Computed values

vacancy-ordered double perovskite cesium hexabromostannate(1 1 1), 6.2 Å thick by DFT-LDA (remark: doubtful: it includes the strain energy of another functional's geometry) -> E$_{surf}$ 0.1 J/m^2
PdAu$_5$In$_2$ (Pbam), Zn$_{In}$, with 12.5% zinc by DFT (PBEsol) -> density of states within about 0.4 eV of the Fermi energy 0.357 states/eV per atom
U$_2$SiGeO$_8$ (I$\bar{4}$) by DFT (PBEsol) -> formation energy -2.7 eV/atom
K$_2$HN$_3$C$_3$O$_3$ (Cmcm), neutral H$_{i}$, 24-site supercell by r2SCAN+rVV10 -> net spin magnetisation per cell 1 Bohr magnetons, largest local magnetic moment (spin contribution) 0.323 Bohr magnetons
Ca2MgO3 (P-3m1), P substituting for O (next to 3 Ca and 3 Mg), 1 in 12 by TASK -> net spin magnetisation per cell 1 Bohr magnetons, largest local magnetic moment (spin contribution) 0.338 Bohr magnetons
Tl$_2$Cu$_2$ZrS$_4$ (P$\bar{1}$) by DD-r2SCANH -> computed widest band gap in the vicinity of the Fermi level 0.974 eV, computed HOMO-LUMO gap 0.974 eV
PdAu$_3$In$_3$Sn$_3$ (P3m1) by DFT (r2SCAN) -> length of lattice vector a 4.458 Å, c-axis lattice parameter 13.33 Å, ρ$_{calc}$ 10.12 g cm⁻³, avg. NN distance r$_{NN}$ 2.780 Å, shortest interatomic distance 2.719 Å
Sc$_4$CSeS$_2$ (Cmmm) by DFT (r2SCAN) -> compression modulus 111 GPa
Ba$_3$Ga$_2$Si$_4$ (C2/m) by DFT (PBEsol) -> density of states within about 0.2 eV of the Fermi energy 0.450 states/eV per atom
MoNi$_3$ (P6$_3$/mmc) by optPBE-vdW -> density of states within about 0.4 eV of the Fermi energy 1.089 states/eV per atom
Ba2SrCaS4 (Cmmm) by GAM -> harmonic mean of the directional hole effective masses 0.628 m_0, G$_{VRH}$ 27.60 GPa, polycrystalline Young's modulus (Hill) 68.47 GPa, largest normal-mode wavenumber at the simulation cell's Brillouin-zone center 258.4 cm^-1, formation energy referenced to the Cmmm phases of Sr$_3$CaS$_4$ and Ba$_3$CaS$_4$ 35.23 meV per atom, Poisson's ratio (Voigt–Reuss–Hill average) 0.240
Sc$_2$ZrAl$_5$(1 0 0) (I4/mmm), 8.2 Å thick by DFT (PBEsol) -> work function 3.9 eV
RbAu$_3$Si (R3), neutral Au$_{Si}$, 35-atom simulation cell, with respect to the elemental phases by hybrid DFT (HSE06) (remark: doubtful: it includes the strain energy of another functional's geometry) -> ΔE$_f$ 1.6 eV
cubic cadmium selenide (F$\bar{4}$3m), C$_{Se}$, sublattice concentration 1/16 by HSE12s (remark: doubtful) -> net spin magnetisation per cell 0.250 Bohr magnetons, largest local magnetic moment (spin contribution) 0.193 Bohr magnetons
Sr2AlNbO6 (Fm-3m), Ir substituting for Al, 1 in 4 by DFT (PBEsol) -> substitutional energy 6.5 eV
Ni2In3 (P-3m1), Cu substituting for In (11-fold site), 1 in 18 by DFT (PBEsol) (remark: doubtful: the average over energy may be far from the value at the Fermi level itself, and can even change the other way) -> density of states within about 0.4 eV of the Fermi energy 0.380 states/eV per atom
Sr$_4$SbBr$_5$ (C2/m), neutral Vac$_{Br}$ (site 3 of 3), 30-atom simulation cell, with respect to the elemental phases by DFT (r2SCAN) -> ΔE$_f$ 4.4 eV
PtAuAg2 (P-6m2), (11-20) surface, 7.0 Å film by DFT (r2SCAN) -> density of states within about 0.2 eV of the Fermi energy 0.352 states/eV per atom
VPd$_7$ (I4/mmm) by DFT (r2SCAN) -> length of lattice vector a 3.905 Å, c-axis lattice parameter 15.33 Å, ρ$_{calc}$ 11.31 g cm⁻³, avg. NN distance r$_{NN}$ 2.694 Å, shortest interatomic distance 2.671 Å
ZrPtZnIn, (110) slab, ca. 9 Å thick by DFT (r2SCAN) -> work function 4.4 eV
CsPb$_2$F$_5$(1 0 0) (I4/mmm), 9.4 Å thick by HSEsol (remark: doubtful: the cells may differ in a second way, such as a distortion that only some of them made, so their differences needn't come from the stated change) -> valence band maximum below the vacuum level 6.4 eV
AuAgIn (I4mm) by HISS -> computed band gap 0.0 eV
In3GaSe4 (Pm), sheet, 1 layer by rev-vdW-DF2 -> computed lowest direct band-gap energy E$_{dir}$ 1.575 eV
anatase (titanium dioxide), Ge$_{O}$, sublattice concentration 1/20 by DFT (r2SCAN) -> c-axis lattice parameter 9.667 Å, average distance from the impurity site to the 3 nearest atoms 2.505 Å, change in average atomic volume 5.984 %
Ni$_6$Au$_2$Sn$_9$Pb$_3$ (Pm) by PET-OMat-S (machine-learned potential) -> compression modulus 74 GPa
Sr$_2$CdSb$_2$(1 1 0) (Cmc2$_1$), 9.1 Å thick by MS0 (remark: doubtful: it includes the strain energy of another functional's geometry) -> E$_{surf}$ 0.7 J/m^2
MgZn$_3$Te$_4$ (P3m1) by DFT (r2SCAN) -> formation energy -0.7 eV/atom
Ag$_2$In$_2$GeO$_6$ (C2/m) by DFT (r2SCAN) -> computed band gap 1.0 eV
MgV$_2$O$_2$F$_8$ (C2/m) by HSE06+D3(BJ) -> computed lowest direct band-gap energy E$_{dir}$ 5.441 eV
NiSiP2 (P-4m2), neutral P vacancy, 32-atom cell, from the pure elements by PET-OMat-S (machine-learned potential) -> ΔE$_f$ 2.5 eV
Zr$_2$WTi$_2$C$_5$ (R$\bar{3}$m), Si$_{C}$ (next to 6 Ti), sublattice concentration 1/20 by PET-MAD-S 1.6 (machine-learned potential) -> substitutional energy 2.5 eV
platinum dioxide(1 1 1) (Pa$\bar{3}$), 8.5 Å thick by DFT (PBEsol) -> computed band gap 0.0 eV [experiment: PtO2 (P-3m1): band gap 1.3 eV (film, optical)]